[TASK] rhombohedral manganese sulfide (MnS) (R-3m): net magnetic moment = 0.00 μB per atom
[LDA] monoclinic CrTiCN (Cm), ε_biax = -1.2% in the (001) plane: net magnetic moment = 0.00 μB per atom
[PBE+U] orthorhombic AgNiAsO₄ (Cmcm): net magnetic moment = 0.00 μB per atom
[GGA-PBEsol] tetragonal Ti₂CoAl (P4/mmm): net magnetic moment = 0.09 μB per atom
[GGA-PBE] LaNi2As2 (P4/nmm): net magnetic moment = 0.00 μB per atom
[LDA] hexagonal RhCo (P-6m2), ε_biax = +2% in the (0001) plane: net magnetic moment = 1.24 μB per atom
[LDA (VWN)] cubic ordered MnHg₀.₅Cd₀.₅ (Fm-3m): net magnetic moment = 0.00 μB per atom
[LDA] tetragonal BiVO₃ (P4mm), in the unit cell of BiNiO₃: net magnetic moment = 0.38 μB per atom
[LDA] cubic cobalt (Co) (Fd-3m) (remark: doubtful): net magnetic moment = 1.49 μB per atom [experimental value: Co (close-packed): saturation moment per atom 1.7 μB]
[LDA] tetragonal Cr₄MnFeB₄ (P4/m), uniaxially strained by +1.5% along [001]: net magnetic moment = 0.24 μB per atom
[LAK] trigonal CrZr₄NbN₆ (P-3m1), in the unit cell of CrTi₄NbN₆: net magnetic moment = 0.16 μB per atom
[GGA-PBE] orthorhombic SrCo₂O₃ (Cmmm): net magnetic moment = 0.56 μB per atom
[GGA-PBEsol] hexagonal cesium cobalt trichloride (CsCoCl₃) (P6₃/mmc), P = 1 GPa: net magnetic moment = 0.60 μB per atom
[GGA-PBEsol] monoclinic WMnB₈ (P2/m), in the unit cell of CrMnB₈: net magnetic moment = 0.05 μB per atom
[LDA (VWN)] L10 FeNi (P4/mmm): net magnetic moment = 1.55 μB per atom [experimental value: FeNi (alloy, Fm-3m): saturation moment per atom 1.64 μB (magnetic induction)]
[GGA-PBEsol] hexagonal CeAuSn (P6₃mc), uniaxially strained by +2% along [0001]: net magnetic moment = 0.33 μB per atom
[GGA-PBEsol] orthorhombic FeCoPdNi (Pmmm), +3% strain along the [010] axis, no transverse cell relaxation: net magnetic moment = 1.42 μB per atom [experimental value: unstrained FeCoPdNi (alloy, Fm-3m): saturation moment per atom 1.453 μB (50 K, isothermal magnetization)]
[GGA-PBE] monoclinic Fe₃Co₂Ni (P2/m), ε_biax = -1% in the (100) plane: net magnetic moment = 2.05 μB per atom
[revTPSS] monoclinic CdMnSe₂ (Cm): net magnetic moment = 0.00 μB per atom
[GGA-PBE] tetragonal Fe₆PtPd₅ (P4/mmm): net magnetic moment = 1.63 μB per atom
[LDA] hexagonal MoVS₂Se₂ (P-6m2): net magnetic moment = 0.00 μB per atom
[r²SCAN] rhombohedral NaYFe₆O₈ (R-3): net magnetic moment = 0.00 μB per atom
[vdW-DF] rhombohedral NiCoO₂ (R-3m), in the unit cell of PtCoO₂: net magnetic moment = 0.21 μB per atom
[r²SCAN] MnFeCoNi5 (Pmm2): net magnetic moment = 1.42 μB per atom